DFT results

According to PBE, Fe₂Co₂Pd₃Ni (P2/m) (under biaxial strain of +0.8% in the (001) plane) has a cell volume per atom of 13.2 Å³ per atom.

At the PBE level, rock-salt rubidium hydride (under biaxial strain of -0.75% in the (001) plane) shows a cell volume per atom of 27.4 Å³ per atom. In the lab, unstrained RbH (Fm-3m) shows a volume of 27.50 Å³/atom (diffraction).

At the PBEsol level, ordered Hf₀.₂Zr₀.₈S₂ (R3̄m) shows a cell volume per atom of 18.4 Å³ per atom.

At the PET-MAD-S 1.6 (machine-learned potential) level, AuInSTe (R3m) (4.5 GPa) shows a cell volume per atom of 25.9 Å³ per atom.

At the SevenNet-l3i5 (machine-learned potential) level, ordered CoGe₀.₂₅Si₀.₇₅ (R3) shows a cell volume per atom of 11.3 Å³ per atom.

At the PBEsol level, BaCd₂Sb₂ (P3̄m1) shows a cell volume per atom of 31.4 Å³ per atom.

At the PBEsol level, ordered Ta₀.₂Nb₀.₈N (Amm2) (under biaxial strain of +1.6% in the (001) plane) shows a cell volume per atom of 10.9 Å³ per atom.

According to PBEsol, BaGaGeH (P3m1) has a cell volume per atom of 20.7 Å³ per atom.

At the MACE-MPA-0 (machine-learned potential) level, In2TaVO8 (Amm2) (-2.4% uniaxial strain along [010]) shows a cell volume per atom of 14.9 Å³ per atom.

According to PBEsol, Ca₃FeN₃ (P6₃/m) has a cell volume per atom of 15.4 Å³ per atom.

At the PBEsol level, YSc₅N₆ (P2/m) shows a cell volume per atom of 11.7 Å³ per atom.

At the PBE level, TbCr6Ge6 (P6/mmm) shows a cell volume per atom of 14.5 Å³ per atom.